Simulation summary

At the PBE level, PdMnGe (P-62m, No. 189) shows a magnetic moment of 1.10 μB/atom. Experimentally, it has a saturation moment per atom of 1.167 μB (powder, 6 K, saturation magnetization).

At the PBE0@PBE level, a (11-20)-oriented ZnCd3Se2Te2 surface (P3m1, No. 156) (11.1 Å thick film) shows a calculated energy gap of 2.58 eV.

According to PBEsol, substitutional Zn on the Al site (site 1 of 3) in Al3GaO6 (R3, No. 146) (1/12 substitution) has a calculated max. energy gap near EF of 4.339 eV and a calculated energy gap between occupied and unoccupied states of 0.000 eV. In experiments on Al3GaO6 (alloy, R-3c), the band gap is 7.88 eV (film, XPS energy-loss onset).

At the vdW-DF-cx level, a (100)-oriented WTa2 surface (Fmmm, No. 69) (9.7 Å thick film) shows a density of electronic states g(E) within roughly 0.2 eV on either side of the Fermi level of 1.209 states/eV per atom.

According to PBEsol, a (10-10)-oriented surface of YF3 (yttrium fluoride) (P-3m1, No. 164) (13.6 Å thick film) has an ionization potential of 8.95 eV.

According to LAK, a (110)-oriented Mg2SO surface (P4/mmm, No. 123) (19.4 Å thick film) has a CBM depth below vacuum of 1.99 eV.

According to optB88-vdW, a (100)-oriented rutile molybdenum dioxide surface (P4_2/mnm, No. 136) (7.0 Å thick film) (remark: doubtful: it includes the strain energy of another functional's geometry) has a surface energy per unit area of 1.61 J/m^2.

At the MACE-MPA-0 (machine-learned potential) level, PdCoGeSi (P4mm, No. 99) shows a volume of 13.5 Å^3/atom.

At the PBEsol+D3(BJ) level, a neutral Ge vacancy in α-quartz germanium dioxide (P3_221, No. 154) (periodic cell with 27 atoms) shows a total magnetization of the cell of 4 Bohr magnetons and a highest spin magnetic moment among all atomic sites of 0.997 Bohr magnetons.

According to PBE+D3(BJ), Se (selenium) (P3_121, No. 152) has an average electron effective mass of 0.10 mₑ.

At the PBEsol level, the (11-20) surface of InGaTe2 (R-3m) (4.3 Å film) shows a CBM depth below vacuum of 4.78 eV.

At the PBEsol+D3(BJ)-ATM level, a two-dimensional crystal of GaTlTeS (R3m, No. 160) (number of layers: 1) shows a WF of 4.39 eV.